First-principles data

| crystal | space group | case | method | remark | result | measured |
|---|---|---|---|---|---|---|
| PtS2 | P-3m1 | - | DFT-LDA | - | atomic volume 16.7 Å³ per atom | volume 18.26 Å³/atom (diffraction) |
| CoNi2Si6 | P-3m1 | -1.2% uniaxial strain along [0001] | DFT (PBEsol) | - | a 3.793 angstrom; length of lattice vector c 9.129 angstrom; ρ_calc 5.034 g/cm^3; avg. NN distance rNN 2.283 angstrom; shortest center-to-vertex distance in the Co coordination polyhedron 2.247 angstrom; largest Co–ligand distance in the first coordination shell 2.301 angstrom | - |
| NbPt2 | No. 71 | on the lattice of VPt2 | DFT (PBEsol) | without LO-TO splitting | maximum zone-center phonon frequency (no LO-TO splitting) 251 cm-1 | - |
| L10 NiPt | No. 123 | - | EAM (force field) | without LO-TO splitting | maximum zone-center phonon frequency (no LO-TO splitting) 245 cm-1 | - |
| Ga3SbBi2 | No. 156 | - | PET-OMAD-S (machine-learned potential) | - | bulk modulus B0 43 GPa | - |
| ZrS2 | - | sheet, +1% biaxial strain in its plane | DFT (PBE) | - | ionization potential (IP) 6.52 eV | - |
| ordered HfSn0.5Ge0.5O4 | No. 65 | -0.75% biaxial strain in the (010) plane | DFT (PBEsol) | - | hole conductivity effective mass (directional harmonic mean) 1.716 m_0; strain energy Es 2.784 meV atom⁻¹; half-trace of the in-plane stress tensor (compression negative) -4.779 GPa | - |
| In4Te2SeS | - | sheet | r2SCAN meta-GGA | doubtful | ionization potential (IP) 5.63 eV | - |